Calculated properties

Within PET-MAD-S 1.6 (machine-learned potential), Zr2WAl2 [P4/mbm] is found to have an incompressibility of 126 GPa.
trigonal Ba3OS2 [P-3m1, No. 164] (ordered P3m1 structure with 17% unlike-atom pairs) was studied in GGA-PBEsol, where its incompressibility equals 53 GPa.
rhombohedral MgTi3Fe8 [R3m, No. 160] was studied in MACE-MPA-0 (machine-learned potential), where its incompressibility equals 153 GPa.
orthorhombic KNa2Bi [Pmmn, No. 59] was studied in PET-MAD-S 1.6 (machine-learned potential), where its incompressibility equals 13 GPa.
Within PET-OMat-S (machine-learned potential), tetragonal Sr2CuO2ClI [I4mm, No. 107] is found to have an incompressibility of 35 GPa.
As measured, TiS2 (P-3m1) has a bulk modulus of 45.9 GPa (by x-ray diffraction under pressure). hexagonal TiS2 [P63/mmc, No. 194] was studied in r2SCAN+D3(BJ), where its incompressibility equals 47 GPa.
Within GGA-PBEsol, Ti5Cd3 [Cmmm] is found to have an incompressibility of 109 GPa.
Within MACE-MPA-0 (machine-learned potential), La2Ni4InSi3 [P-4m2] is found to have an incompressibility of 98 GPa.
Within GGA-PBEsol, orthorhombic Ca2MgRu2 [Immm, No. 71] is found to have an incompressibility of 76 GPa.
Sr4OSe3 [P4/mmm] was studied in SevenNet-0 (machine-learned potential), where its incompressibility equals 44 GPa.
V3Co2Pt [P4/mmm] was studied in GGA-PBEsol, where its incompressibility equals 257 GPa.
Within PET-MAD-S 1.6 (machine-learned potential), orthorhombic Hg3BeS2Se2 [Cmm2, No. 35] is found to have an incompressibility of 58 GPa.